Computed values

compound; space group; case; theory; result; lab value
BaSrBiS4; Cm; -; r2SCAN+rVV10; "density 4.94 g/cm³; energy above competing phases 37 meV/atom; cohesive energy 4.30 eV/atom; states at Fermi level 0.09 per eV per atom"; -
ZrFe5; F-43m; double counting: fixed, kelvin: 1200; PBEsol+DMFT at 1200 K with a fixed double counting; magnetic ions' share of the states at the poorer edge of the gap by DMFT, taken as 0 if there is no gap or a wide band sets it 0.0 %; -
Ni2IrSi; I4/mcm, No. 140; -; r²SCAN; volume 12 Å³ per atom; -
pyrite-type NiS2; Pa-3, No. 205; -; GGA-PBE; volume 15 Å³ per atom; volume = 15.32 Å³/atom (295 K, diffraction)
Cs2In2IBr5; I4, No. 79; -; r2SCAN+rVV10; "density 4.46 g/cm³; energy above competing phases 26 meV/atom; cohesive energy 2.93 eV/atom"; -
CaCdC; F-43m, No. 216; -; r²SCAN; volume 18 Å³ per atom; -
Hg2P2Se6; P-31c, No. 163; -; r2SCAN+rVV10; net magnetic moment 0.0 μB per atom; -
Ti3GaB4; P-6m2, No. 187; -; GGA-PBE; "density 4.98 g/cm³; energy above competing phases 2 meV/atom; cohesive energy 6.35 eV/atom; states at Fermi level 0.28 per eV per atom"; -
Ni4TeS7; R3, No. 146; -; r²SCAN; formation energy -0.3 eV per atom; -
melilite-type Ba2MnSi2O7; -; -; r2SCAN+U; calculated band gap 3.5 eV; -
L12 HfPt3; Pm-3m, No. 221; -; r²SCAN; net magnetic moment 0.0 μB per atom; -
FeO; Immm; double counting: following, kelvin: 600; PBEsol+DMFT at 600 K, paramagnetic; "gap of the paramagnet by DMFT 2.4 eV; paramagnet's largest lasting local moment along one axis by DMFT 3.9 μB; largest instantaneous local moment along one axis by DMFT 3.87 μB"; -